Calculated properties

crystal; symmetry; system; theory; remark; result; measured
Al6Se5S; P3m1; -1.5% biaxial strain in the (0001) plane; PBEsol+D3; -; theoretical E_g^dir 2.381 eV; -
AlInSrF6; P312; -; HSE06; -; theoretical E_g^dir 5.161 eV; -
C4Te6; P21/c; -; HSE06+D3(BJ); doubtful: it relaxed to a cell whose proportions differ from the given one's by over 8%; theoretical E_g^dir 0.760 eV; -
PbWO4; C2/c; on the lattice of CeWO4; HISS; -; theoretical E_g^dir 2.867 eV; unstrained PbWO4 (scheelite, I41/a): band gap 3.9 eV
C40H60N2O6; P-1; at 1 GPa; non-SCC DFTB+LJ (tight binding); -; theoretical E_g^dir 1.396 eV; C40H60N2O6 (P-1): optical gap 1.91 eV (film, optical absorption)
C7H8N4S; P21; (001) biaxial strain, ε = -1%; RS-DDH; -; theoretical E_g^dir 5.139 eV; -
ZnAg2F4; Aem2; -; HSE06; -; theoretical E_g^dir 2.814 eV; -
Ba2BiSbO6; R-3; -1% biaxial strain in the (0001) plane; HSE06; -; "theoretical E_g^dir 4.025 eV; median optical excitation energy 9.173 eV; E_strained − E_unstrained 2.392 meV/atom; average in-plane normal stress (+ tensile, − compressive) -2.238 GPa"; -
C4H5N3O2; P1; -1% uniaxial strain along [010]; SOGGA; -; theoretical E_g^dir 2.349 eV; -
Y2OIBr; C2/m; -; HLE16; -; theoretical E_g^dir 0.353 eV; -
Ag6AsPS8; Pm; with the lattice vectors of Ag6AsPSe8; evGW@r²SCAN; -; theoretical E_g^dir 1.946 eV; -
SnSc2TeSe4; P1; -; GW (G0W0 from HSE06); -; theoretical E_g^dir 2.247 eV; -
SiSSe; P21/c; -2% uniaxial strain along [001]; HSE06+D3; -; "theoretical E_g^dir 3.918 eV; median optical excitation energy 7.754 eV; E_strained − E_unstrained 1.383 meV/atom; uniaxial stress (+ tensile, − compressive) -0.771 GPa"; -
stannite-type HgCu2SiTe4; -; at 4 GPa; PBEsol+D3; -; theoretical E_g^dir 0.218 eV; -
InPO4; P6222; -; GW (G0W0 from HSE06); -; theoretical E_g^dir 6.946 eV; -
BiAsS3; R3m; -; HSE06+D3; -; theoretical E_g^dir 1.397 eV; -